Computed values

compound  symmetry  system  method  remark  result  experiment
copper zirconium oxide CuZrO3  P2_1/c, No. 14  (1 0 0) face  r2SCAN+U+rVV10  -  surface energy per unit area 1.0 J m-2  -
TiCu24Al7  Fm-3m  -  r2SCAN  -  V/N 12 Å³/atom  -
Sc4TeSe2  Cmcm, No. 63  -  r2SCAN+rVV10  -  bulk modulus B_0 82 GPa  -
indium zirconium nitride In2Zr9N8  P-3m1, No. 164  -  r2SCAN  -  V/N 14 Å³/atom  -
ZnAl2O4 spinel  Fd-3m, No. 227  ion: O, by: vacancy, directions: 1  a learned potential (on structures that it relaxed and DFT didn't)  -  ML-potential V_O hopping barrier E_mig for the easiest percolating pathway 1.41 eV  -
Hf2Zr5B4N4  R-3m  -  r2SCAN  -  formation energy -1.5 eV atom⁻¹  -
La16AgBiIn14O48  P1, No. 1  -  r2SCANh  -  V/N 14 Å³/atom  -
intermetallic YZn12  I4/mmm, No. 139  -  r2SCAN  -  V/N 15 Å³/atom  volume 15.73 Å³/atom (diffraction)
GeSiHCl  P3m1  -  r2SCAN  -  shear modulus μ 13 GPa; elastic modulus (E) 31 GPa  -
Sc2Zr3HgB8Bi  P3m1  -  r2SCAN  -  cohesive energy 6.02 eV atom⁻¹; density of states at the Fermi level 0.205 per eV per atom  -
zirconium nitride Zr7N8  P-1, No. 2  -  r2SCAN  -  formation energy -1.9 eV atom⁻¹  -
cesium tantalum selenide CsTa2Se4  Pmmn, No. 59  -  r2SCAN  -  surface energy γ of the lowest-energy face in its most stable termination 0.19 J m-2; work function ϕ of the energetically favoured termination of the easiest-to-form crystal face 2.48 eV  -
vanadium molybdenum carbide VMoC  Pnma, No. 62  -  r2SCAN  -  net magnetic moment μ 0.0 Bohr magnetons per atom  -
silver copper tantalum telluride AgCu2TaTe4  P-42m, No. 111  (0 0 1) face  r2SCAN+rVV10  may be polar  surface energy per unit area 0.6 J m-2  -
scandium ruthenium copper telluride ScRuCuTe  F-43m, No. 216  (2 1 0) face  r2SCAN+rVV10  perhaps lowered by a distortion  surface energy per unit area 0.8 J m-2  -
gadolinium ruthenium oxide GdRuO4  C2/c, No. 15  -  r2SCAN  -  ρ_calc 7.27 g/cm3; E_compound − E_competing phases 52 meV/atom; cohesive energy 5.81 eV atom⁻¹  -